When AgMnInTe3 (space group Cm) (spins up-up-down) is calculated with B3LYP, the magnetic moment per atom is 0.28 μB/atom.

When PdCo2Pt5Ni2 (space group P2/m, No. 10) is calculated with optB86b-vdW, the average DOS within approximately ±0.2 eV of the Fermi level is 1.200 states/eV per atom, the near-E_F spin polarization is -45.17 % and the largest atomic spin magnetic moment is 1.859 μB.

We ran LDA on MgIrSn2 (space group Cmcm, No. 63) (+3% strain along [001], no Poisson relaxation) and found that its average DOS within approximately ±0.2 eV of the Fermi level is 0.316 states/eV per atom.

We ran revTPSS on WVO4 (space group I41md) and found that its average DOS within approximately ±0.4 eV of the Fermi level is 0.381 states/eV per atom.

When SrGe2P2 (space group R-3m, No. 166) (ε_[0001] = -1.5%, uniaxial) is calculated with LDA, the average DOS within approximately ±0.2 eV of the Fermi level is 0.065 states/eV per atom.

When thallous telluride (space group P-3m1, No. 164) is calculated with GGA-PBEsol, the calculated energy gap is 0.00 eV.

When CH7P7O4 (space group Pc, No. 7) (-1% isotropic strain within the (100) plane) is calculated with r²SCAN+D3(BJ), the volume per atom is 14.2 Å3/atom.

When In2Al5Sb6As (space group R3m, No. 160) (-1.5% isotropic strain within the (0001) plane) is calculated with PBEsol0, the calculated min. direct gap is 1.317 eV.

When NbInF3 (space group Pm-3m) is calculated with r²SCAN (remark: doubtful: a missing or small moment may come from starting with too little spin, or none), the formation energy per atom is -1.85 eV/atom.

When In4AlN3As2 (space group Cm, No. 8) is calculated with HSE, the average DOS within approximately ±0.2 eV of the Fermi level is 0.048 states/eV per atom.

We ran PET-OMat-S (machine-learned potential) on MnRh (space group Pm-3m) and found that its Voigt–Reuss–Hill shear modulus is 85.23 GPa, its Young's modulus E in the Hill approximation is 213.8 GPa, its single-crystal elastic constant C11 is 247.6 GPa, its single-crystal elastic constant C12 is 93.78 GPa, its single-crystal elastic constant C44 is 91.26 GPa and its ν (Hill average) is 0.254.

We ran GGA-PBEsol on W3Mo3Pt2 (space group P-4m2) (+1.2% biaxial strain in the (001) plane) and found that its average DOS within approximately ±0.2 eV of the Fermi level is 0.817 states/eV per atom, its E_strained − E_unstrained is 4.167 meV per atom and its average in-plane stress (σ_xx + σ_yy)/2 (tensile > 0) is 3.752 GPa.

When As4SiS8 (space group F-43m, No. 216) (4.5 GPa) is calculated with r²SCAN, the photon energy at which the absorption coefficient reaches 10 μm⁻¹ is 2.111 eV, the reflectivity at 589 nm is 41.92 %, the real refractive index (589 nm) is 4.627, the imaginary part of the refractive index at 589 nm is 0.447, the real refractive index (193 nm) is 1.639 and the imaginary part of the refractive index at 193 nm is 2.228.

When Hf2MnPt9 (space group P4/mmm, No. 123) (magnetic moments reversed on every other (100) plane) is calculated with GGA-PBEsol, the crystal density is 19.45 g cm⁻³ and the ⟨d_NN⟩ is 2.777 Å.

We ran LDA+SOC on SnPt2SSe5 (space group P3m1, No. 156) (+3% isotropic strain within the (0001) plane) and found that its average DOS within approximately ±0.2 eV of the Fermi level is 0.182 states/eV per atom.

We ran r²SCAN+D3(BJ) on Ga3Se2S (space group P3m1, No. 156) (+1.5% isotropic strain within the (0001) plane) and found that its volume per atom is 23.9 Å3/atom.

When Sr2TeCl2 (space group R-3m) is calculated with HSE06+D3, the volume per atom is 34.3 Å3/atom.

When Cu2HgSnS4 (space group I-42m, No. 121) ((001) in-plane biaxial strain of -3%, no out-of-plane cell relaxation) is calculated with GGA-PBEsol, the E_strained − E_unstrained is 20.76 meV per atom and the average in-plane stress (σ_xx + σ_yy)/2 (tensile > 0) is -5.508 GPa.

When Mn2CoIn (space group F-43m, No. 216) (+2.4% isotropic strain within the (001) plane) is calculated with rSCAN (remark: doubtful), the average DOS within approximately ±0.2 eV of the Fermi level is 0.405 states/eV per atom, the mean Fermi velocity ⟨v_F⟩ is 2.963 10⁵ m/s, the near-E_F spin polarization is 36.91 % and the largest atomic spin magnetic moment is 3.481 μB.

We ran BLYP on NaBaTiBiO6 (space group F-43m, No. 216) ((001) in-plane biaxial strain of +1%, no out-of-plane cell relaxation) (remark: doubtful) and found that its m_e* is 0.34 m₀.

We ran r²SCAN on Pt2Cu (space group Fd-3m) and found that its a-axis lattice constant is 7.296 Å, its crystal density is 15.52 g cm⁻³ and its ⟨d_NN⟩ is 2.728 Å.

We ran MACE-MPA-0 (machine-learned potential) on Hf2TiIrO8 (space group C2/m, No. 12) and found that its formation energy per atom is -2.78 eV/atom.

When TaB (space group Pnma) is calculated with optB88-vdW, the volume per atom is 11.3 Å3/atom. In experiments on TaB (Cmcm), the volume is 11.21 Å³/atom (diffraction).

When AuHg4 (space group I4/mmm, No. 139) is calculated with HSE, the volume per atom is 22.9 Å3/atom.